monoclinic cadmium(II) hydroxide (Cd(OH)2) (Cm, No. 8) | DFT (r2SCAN) | bulk modulus: 64 GPa [measured: Cd(OH)2 (P-3m1): bulk modulus 37.6 GPa (powder, 300 K, X-ray diffraction in a diamond anvil cell)]
triclinic Hf5Zr15O37S (P1, No. 1) | r²SCANh | volume: 12.1 Å³/atom
cubic BaPdSi(201) surface (P213, No. 198) | DFT-PBEsol | surface energy: 1.01 J/m2
orthorhombic Zr3As(023) surface (Cmcm, No. 63) | DFT (r2SCAN) | surface energy: 1.85 J/m2